With PET-OMat-S (machine-learned potential), we obtain for trigonal Ba3FeBi2O9 (P-3m1) a V/N of 15.6 Å³ per atom.

With DFT (r2SCAN), we obtain for monoclinic lithium platinate (Li2PtO3) (C2/m) (at 15 GPa) a min. optical phonon freq. at Γ (imag. as negative) of 168.1 1/cm, a mean high-frequency relative permittivity of 5.111 and a long-wavelength refractive index n∞ averaged over polarisation directions of 2.261.

With DFT (PBEsol), we obtain for calcite-type GaBO3 (R-3c) a V/N of 8.6 Å³ per atom. When it is measured, the volume is 8.53 Å³/atom (100 K, diffraction).

Calculations on orthorhombic ordered Sn0.25Si0.75 (Cmcm) with r²SCAN0 yield a calculated Eg (direct) of 1.758 eV.

Calculations on monoclinic Lu3AlC2F4 (Cm) with DFT (PBEsol) (remark: doubtful) yield a hole effective mass (harmonic mean over directions) of 0.946 m_0.

With DFT (r2SCAN), we obtain for cubic Cs2KIrBr6 (Fm-3m) a heat of formation of -1.50 eV/atom.

Calculations on Zr4CuGaC2 (P-6m2) with DFT (PBEsol) yield a heat of formation of -0.62 eV/atom.

With SevenNet-0 (machine-learned potential), we obtain for monoclinic Mg3SSeTe (Cm) a V/N of 27.7 Å³ per atom.

With hybrid DFT (HSE06), we obtain for wurtzite-stannite Cu2CdSiSe4 (-1% uniaxial strain along [100]) a unit-cell parameter a of 7.964 angstrom, a lattice parameter b of 6.896 angstrom, a c lattice constant of 6.609 angstrom, a volumetric mass density of 5.339 g/cm3, an avg. NN distance rNN of 2.368 angstrom and a distance from silicon to the closest atom in its first coordination shell of 2.288 angstrom.

With MACE-MPA-0 (machine-learned potential), we obtain for hexagonal Hf4CuGeN2 (P-6m2) a min. optical phonon freq. at Γ (imag. as negative) of 40.02 1/cm.

Calculations on tetragonal CdGeBi2 (I-42d) with r²SCAN+SOC yield an average DOS within approximately ±0.2 eV of the Fermi level of 0.137 states/eV per atom.

With DFT-LDA, we obtain for hexagonal NbPtCu (P-6m2) an average DOS within approximately ±0.2 eV of the Fermi level of 0.676 states/eV per atom and an average electron speed at the Fermi level of 4.996 10⁵ m/s.

With DFT (PBEsol), we obtain for tetragonal LaPt2As2 (I4/mmm) an elastic modulus C33 of 189.0 GPa, an elastic modulus C44 of 30.37 GPa, an intraband plasma frequency ωp (isotropic average) of 5.281 eV, a free-carrier plasma energy in the ab plane of 5.954 eV, a c-axis Drude plasma frequency of 3.573 eV and a direction-averaged ρλ of 12.38 10⁻¹⁶ Ω m².

Calculations on orthorhombic Au3Al (Immm) with hybrid DFT (HSE06) yield a V/N of 16.8 Å³ per atom.

Calculations on rhombohedral Cs2FCl (R-3m) with DFT (PBEsol) (remark: doubtful) yield a hole effective mass (harmonic mean over directions) of 2.418 m_0.

Calculations on tetragonal titanium orthosilicate (TiSiO4) (I-4) with MACE-MPA-0 (machine-learned potential) yield a V/N of 19.3 Å³ per atom.

Calculations on monoclinic Na2ZnSnSe2S2 (C2) with DFT (PBEsol) (remark: doubtful) yield a hole effective mass (harmonic mean over directions) of 1.487 m_0.

Calculations on tetragonal KLiCdTe2 (I-4m2) with DFT (PBEsol) yield an elastic modulus C13 of 10.90 GPa, an elastic modulus C33 of 38.46 GPa, an elastic modulus C44 of 3.72 GPa, a ν_VRH of 0.328, a longitudinal acoustic velocity (polycrystalline average) of 2.663 km s⁻¹ and a transverse elastic wave velocity in the polycrystal of 1.347 km s⁻¹.

Calculations on monoclinic LuSbI6 (C2) (+2% biaxial strain in the (001) plane) with r²SCAN+D3(BJ) (remark: without LO-TO splitting) yield a highest optical phonon frequency at Γ of 156 1/cm.

With DFT (PBEsol), we obtain for tetragonal TiTa3 (P4/mmm) a phonon-limited in-plane resistivity ρab at 300 K of 32.93 μΩ·cm, a phonon resistivity ρph parallel to c at T = 300 K of 29.50 μΩ·cm, an e-ph coupling constant of 1.593 and an electronic mean free path at T = 300 K of 1.644 nm.

With GW (G₀W₀@PBE), we obtain for NaF2H (P63/mmc) a calculated Eg (direct) of 11.84 eV.

Calculations on orthorhombic CdHgSTe (Pmm2) with DFT (PBEsol) (remark: without LO-TO splitting) yield a highest optical phonon frequency at Γ of 259 1/cm.

Calculations on rhombohedral MgZn4Se3Te2 (R3m) (-2% biaxial strain in the (0001) plane) with DFT (r2SCAN) yield a V/N of 25.2 Å³ per atom.

Calculations on tetragonal Ir2PtNi (I-4m2) with PET-OMat-S (machine-learned potential) yield a min. optical phonon freq. at Γ (imag. as negative) of 128.8 1/cm.